| Compound | Space group | System | experiment | Functional | Volume [Å³/atom] |
|---|---|---|---|---|---|
| CuPt-type GaAs₀.₅Sb₀.₅ | - | biaxially strained by +1.5% in the (0001) plane | - | DFT (PBEsol) | 26 |
| Te | #152 | at p = 0.5 GPa | Te (P3221) at ambient pressure: volume 33.77 Å³/atom (diffraction) | DFT (PBEsol) | 32 |